[PBE0] In₄BAs₅ (I4̄, #82): volume = 24.5 Å³/atom
[SevenNet-l3i5 (machine-learned potential)] SrCaAu₂As₂ (Imm2, #44): volume = 24.4 Å³/atom
[r2SCAN+D3(BJ)] Nb2O5 (Pmmn): volume = 13.9 Å³/atom; vs observed: Nb2O5 (C2/c): volume = 11.91 Å³/atom (diffraction)
[PET-MAD-S 1.6 (machine-learned potential)] hafnium(IV) nitride (Hf₃N₄) (C2/m, #12): volume = 13.0 Å³/atom; vs observed: Hf3N4 (I-43d): volume = 10.75 Å³/atom (diffraction)
[r2SCAN+rVV10] NbTiGe (I4/mmm): volume = 16.2 Å³/atom
[EAM (force field)] L12 Pd₃Ag, -1.5% biaxial strain in the (001) plane: volume = 15.1 Å³/atom
[r2SCAN+rVV10] Pt₃SSe₅ (P3m1, #156): volume = 20.9 Å³/atom
[DFT (PBEsol)] La2AuCu (P4/mmm): volume = 24.3 Å³/atom
[SCAN+rVV10] rock-salt titanium nitride (Fm3̄m, #225), -2% biaxial strain in the (111) plane: volume = 9.2 Å³/atom; vs observed: unstrained TiN (Fm-3m): volume = 9.49 Å³/atom (diffraction)
[MACE-MPA-0 (machine-learned potential)] Al₂PSb (P4̄m2, #115), +2% biaxial strain in the (110) plane: volume = 25.2 Å³/atom
[r2SCAN+D3(BJ)] Ga₂TeSe (Pm, #6): volume = 27.4 Å³/atom
[rMS-RPBEl] TiGeO4 (Cmmm), -0.75% uniaxial strain along [001]: volume = 10.2 Å³/atom
[DFT (r2SCAN)] SrAl2C2 (P-3m1), +1.6% biaxial strain in the (0001) plane: volume = 14.5 Å³/atom
[rVV10] Ga₂TeS₄ (C2/m, #12): volume = 24.2 Å³/atom
[DFT (PBEsol)] BaAl2Cd2 (I4/mmm): volume = 24.9 Å³/atom
[DFT-LDA] Na₂ScO₆Cl (R3̄, #148): volume = 9.7 Å³/atom
[MACE-MPA-0 (machine-learned potential)] BaCa₂Se₂S (Imm2, #44): volume = 29.4 Å³/atom
[hybrid DFT (HSE06)] MnFeNi10 (C2/m): volume = 11.4 Å³/atom
[hybrid DFT (HSE06)] Ba2LaRuO6 (R-3), +1% uniaxial strain along [0001] (remark: not the ground state): volume = 15.6 Å³/atom; vs observed: unstrained Ba2LaRuO6 (P-1): volume = 15.59 Å³/atom (diffraction)
[DFT (r2SCAN)] Hf₄Si₃Ge (Pm, #6): volume = 17.2 Å³/atom
[TM] SrAgSi (I4̄m2, #119): volume = 24.4 Å³/atom
[HISS] IrGe (P2₁3, #198): volume = 14.1 Å³/atom; vs observed: IrGe (Pnma): volume = 15.37 Å³/atom (diffraction)
[hybrid DFT (HSE06)] ZnHfO₃ (R3̄, #148): volume = 11.5 Å³/atom
[r2SCAN+D3(BJ)] InS (R-3m), -2% biaxial strain in the (0001) plane: volume = 25.8 Å³/atom; vs observed: unstrained InS (Pnnm): volume = 23.29 Å³/atom (diffraction)
[DFT (r2SCAN)] cesium tetrafluoroaluminate (CsAlF₄) (P4/mmm, #123): volume = 15.0 Å³/atom; vs observed: CsAlF4 (P-62m): volume = 16.12 Å³/atom (diffraction)
[N12] In₅AlAs₆ (P3m1, #156), -2.25% uniaxial strain along [1-100]: volume = 26.8 Å³/atom
[optB88-vdW] Hf₂Sn (Fmmm, #69): volume = 22.2 Å³/atom
[DFT-LDA] Hf₄CB₃ (P4/mmm, #123): volume = 13.1 Å³/atom
[DFT (r2SCAN)] CuSi (Immm), at 5 GPa: volume = 13.3 Å³/atom
[rigid-ion Morse (force field)] MgZnO₂ (P4/mmm, #123), at 15 GPa: volume = 8.7 Å³/atom
[PET-OMat-S (machine-learned potential)] PtNi2Co3 (P4/mmm): volume = 11.8 Å³/atom
[DFT (PBEsol)] BaYPd₂P₂ (P3̄m1, #164): volume = 20.8 Å³/atom